WCo7 (Fm-3m) / r²SCAN / volume: 11 Å³ per atom
GaNaSbH (P6_3mc, no. 186) / HLE16 / calculated smallest direct gap: 1.253 eV
Pb11SnCu2Ni6 (Pm, no. 6) / HSE / energy of formation: 0.1 eV per atom
Pt4Cr3 (I4/mmm, no. 139) / LAK (remark: doubtful: it includes the strain energy of another functional's geometry) / energy of formation: 0.1 eV per atom
PdBa2O2F2 (I4/mmm, no. 139) / RPA@r2SCAN / energy of formation: -2.7 eV per atom
Fe4STe3 (P4mm, no. 99) / rev-vdW-DF2 / volume: 20 Å³ per atom
MgSiO3 post-perovskite, +2.4% uniaxial strain parallel to [100] / r2SCAN+D3(BJ) (remark: doubtful) / hole mass (harmonic mean over directions): 1.557 m_e
Ga2TeS (R3m, no. 160), -2% uniaxial strain parallel to [1-100] / PBEsol+D3(BJ) / energy relative to the unstrained cell: 2.554 meV/atom / uniaxial stress, positive in tension: -1.616 GPa
AgGaS2 (R-3m), +1.5% shear strain between [11-20] and [1-100] / evGW0@r2SCAN / calculated smallest direct gap: 2.523 eV [lab value: unstrained AgGaS2 (chalcopyrite, I-42d): band gap = 2.55 eV]
NbLa3O7 (Pnma, no. 62), (100) plane strained biaxially by +1.2% / GGA-PBEsol / energy relative to the unstrained cell: 2.614 meV/atom / mean in-plane stress, positive in tension: 2.344 GPa
MnFe (Pm-3m, no. 221) / GGA-PBEsol / volume: 11 Å³ per atom
HfPd2Al (P63/mmc) / r²SCAN / lattice constant a: 4.262 Å / lattice constant c: 8.529 Å / density: 10.36 g/cm³ / mean distance to the nearest neighbour: 2.633 Å
PdGe4 (P3_121, no. 152) / optB88-vdW (remark: doubtful: the average over energy may be far from the value at the Fermi level itself, and can even change the other way) / density of states within about 0.4 eV of the Fermi level: 0.341 states/eV per atom
Pt2La3Ge2 (Immm, no. 71), lattice parameters set to La3Ni2Ge2 values / r2SCAN+rVV10 / density of states within about 0.2 eV of the Fermi level: 0.566 states/eV per atom
W2PbSrO8 (I-4, no. 82) / r²SCAN / volume: 15 Å³ per atom
Sn3Ni2Ag7 (P3m1, no. 156) / PET-OMat-S (machine-learned potential) (remark: without LO-TO splitting) / top optical phonon: 225 cm⁻¹
TaC (P-62m, no. 189), lattice parameters set to TaN values / SCAN / density of states within about 0.2 eV of the Fermi level: 0.617 states/eV per atom
SiBi4Te7 (P-3m1, no. 164), +1.5% (0001) biaxial strain, out-of-plane dimension fixed / r2SCAN+rVV10 / mean distance to the nearest neighbour: 3.067 Å / shortest distance from Bi to its first shell of neighbours: 3.071 Å / longest distance from Bi to its first shell of neighbours: 3.291 Å
Co2CrSe4 (C2/m, no. 12) / r²SCAN / volume: 18 Å³ per atom
Ho2CN2O2 (P-3m1) / TASK / largest spin moment on one atom: 3.874 μB
RaCrS2 (P4/nmm), +3% biaxial strain in the (001) plane / HSE (remark: doubtful) / calculated band gap: 0.8 eV
Cd3GeS3Te (Amm2), -4.5% biaxial strain in the (001) plane, other dimensions held / PET-OMAD-S (machine-learned potential) / energy relative to the unstrained cell: 37.49 meV/atom / mean in-plane stress, positive in tension: -5.816 GPa
Pt3Zn3Rh2 (C222, no. 21) / HSE / density of states within about 0.2 eV of the Fermi level: 0.541 states/eV per atom
chalcopyrite InCuS2 / HSE / calculated smallest direct gap: 1.333 eV [lab value: band gap = 1.53 eV (chalcopyrite, 300 K)]
OsMoTa2 (Fm-3m, no. 225) / GGA-PBEsol / density of states within about 0.2 eV of the Fermi level: 0.271 states/eV per atom / mean Fermi velocity: 5.025 10⁵ m/s / shear modulus (Hill average): 143.6 GPa / Young's modulus (Hill average): 369.1 GPa / elastic constant C11: 531.2 GPa / elastic constant C12: 164.4 GPa
AlCu6Zr (P4/mmm, no. 123), lattice parameters set to ZrPt6Al values / DFT-LDA / density of states within about 0.2 eV of the Fermi level: 0.619 states/eV per atom
Mo3NbW2Ag2 (Pmm2), at 3 GPa / r²SCAN / lattice constant a: 3.229 Å / lattice constant b: 6.478 Å / lattice constant c: 6.203 Å / density: 12.34 g/cm³ / mean distance to the nearest neighbour: 2.722 Å / mean distance from the Mo site to its 14 nearest neighbours: 2.943 Å
CoNiCuAl (P4mm), on the lattice of RuNiCuAl / vdW-DF-cx / density of states within about 0.2 eV of the Fermi level: 1.117 states/eV per atom / mean Fermi velocity: 2.176 10⁵ m/s / spin polarisation near the Fermi level: -65.49 % / largest spin moment on one atom: 1.659 μB
bcc Ag / SCAN / volume: 17 Å³ per atom [lab value: Ag (Fm-3m): volume = 17.06 Å³/atom (diffraction)]
Ti3CaSr2O9 (Pm, no. 6) / r2SCAN+D3(BJ) (remark: doubtful: it includes the strain energy of another functional's geometry) / energy of formation: -3.5 eV per atom
PdNiF6 (R-3), spins up-down-up-down / DFT-LDA / calculated band gap: 0.5 eV
InGa4Sb5 (Cm) / TASK / calculated smallest direct gap: 0.598 eV